At the HSE level, Br2Nd2O8Ti3 in Pbcn, no. 60 (remark: 4f levels left out) shows a theoretical smallest direct gap of 3.96 eV.
According to AFQMC on the volume (with the RPA's size correction), GeP4SiZn2 in I-4, no. 82 has a bulk modulus K calculated with AFQMC of 91.7 GPa, an equilibrium volume V0 from auxiliary-field QMC of 19.43 Å³/atom and a volume correction ΔV/V from AFQMC of 0.2 %.
According to r2SCAN+rVV10, Ba2P2Zn in Ibam, no. 72 has an atomic volume of 28.2 Å³/atom.
At the r²SCAN level, full-Heusler AlCo2Cr(110) surface shows a γ_surf of 2.63 J/m2.
According to r²SCAN, NbO4Ta(201) surface in C2/m, no. 12 has a γ_surf of 0.81 J/m2.
At the r²SCAN level, PuTl7 in Fm-3m, no. 225 (remark: the magnetic order is undecided) shows a net magnetic moment μ of 0.72 μB per atom.
According to r2SCAN+rVV10, K2SeBr6 in Fm-3m has a D_calc of 3.81 g/cm³, a ΔE vs. competing phases of 8 meV per atom and an E_coh per atom of 2.50 eV/atom.
At the r²SCAN level, O6Sc2Sr3 in I4/mmm, no. 139 shows a net magnetic moment μ of 0.00 μB per atom.
At the an optimally tuned hybrid (PBE-based, with a spin-orbit correction) level, AsCdP in I212121, no. 24 shows a theoretical difference between the minimum direct gap and the fundamental gap with the optimally tuned hybrid functional of 0.61 eV.
At the PBEsol+DMFT at 600 K with a fixed double counting level, Mn3Al2B2 in Cmmm shows a magnetic-ion contribution to the states at the poorer edge of the DMFT gap (0 if there is no gap or a wide band sets it) of 0.00 % and a site-averaged persistent magnetic moment μ_Mn in DMFT of 1.50 μ_B.
At the r²SCAN level, LiPRb2S4 in Fddd, no. 70 shows a D_calc of 2.51 g/cm³, a ΔE vs. competing phases of -33 meV per atom and an E_coh per atom of 3.47 eV/atom.
At the HSE level, NaYCl4 in P-1 shows a theoretical smallest direct gap of 5.88 eV and a theoretical fundamental gap including spin–orbit effects of 5.81 eV.
According to r²SCAN, BiNaO2(110) surface in C2/c, no. 15 has a γ_surf of 0.37 J/m2.
At the the RPA on formation and cohesion (on r2SCAN's orbitals) level, InAl2P3 in Cc shows a cohesive energy E_coh from ACFDT-RPA of 3.80 eV/atom.
At the G0W0 from HSE06 with spin-orbit coupling level, CaSnTe2 in R-3m, no. 166 shows an E_inv (G0W0, negative for inverted bands) of 1.58 eV and an energy margin of the class assignment at the G0W0 level of 1.58 eV.
According to r2SCANh, lanthanum zirconium oxide (La2Zr2O7) in Fd-3m, no. 227 has an atomic volume of 14.3 Å³/atom. Experimentally, it has a volume of 14.26 Å³/atom (diffraction).
According to r²SCAN, Pt2V8O15 in C2/c has a formation enthalpy of -2.18 eV/atom.
At the r²SCAN level, Zr4Ti3 in P-6 shows a net magnetic moment μ of 0.03 μB per atom.
At the HSE level, cubic perovskite barium lithium hydride shows a theoretical VBM–CBM gap of 3.26 eV.
At the r²SCAN level, Sc3Tc in P63/mmc shows an atomic volume of 19.9 Å³/atom.
At the HSE level, sodium cuprate(III) (NaCuO2) in C2/m, no. 12 shows a theoretical VBM–CBM gap of 2.52 eV.
At the PBEsol+DMFT at 600 K with a fixed double counting level, NOTi6 in P-31c, no. 163 shows a magnetic-ion contribution to the states at the poorer edge of the DMFT gap (0 if there is no gap or a wide band sets it) of 0.00 %.
At the r²SCAN level, BiLi3O6Zn2 in C2/m, no. 12 shows a shear modulus of 56 GPa and a Young modulus of 144 GPa.
According to r²SCAN, Sc7Ge2Te2 in Imm2 (no spin) has an atomic volume of 22.4 Å³/atom.
According to r²SCAN, Ti3Mo3B4 in Amm2 has a bulk elastic modulus of 253 GPa.
At the r²SCAN level, CoDy6Te2 in Amm2, no. 38 shows a formation enthalpy of -0.74 eV/atom.
According to r2SCAN+rVV10, CHf2N4(01-11) surface in P-3m1, no. 164 has an ionization potential (IP) of 5.76 eV.
According to r²SCAN, Al8Fe4Y in I4/mmm, no. 139 has an atomic volume of 14.6 Å³/atom.
According to r²SCAN, O5Ru2(301) surface in C2/c, no. 15 has an E_vac − EF of 6.33 eV.
According to r²SCAN, CaGa3Ru2(100) surface in Cmcm, no. 63 has a γ_surf of 1.19 J/m2.
At the r²SCAN level, MgPd4Au4 in I4/mmm shows a formation enthalpy of -0.30 eV/atom.
At the r²SCAN level, Ge6Ir7Sc4 in Im-3m, no. 229 shows an atomic volume of 15.9 Å³/atom.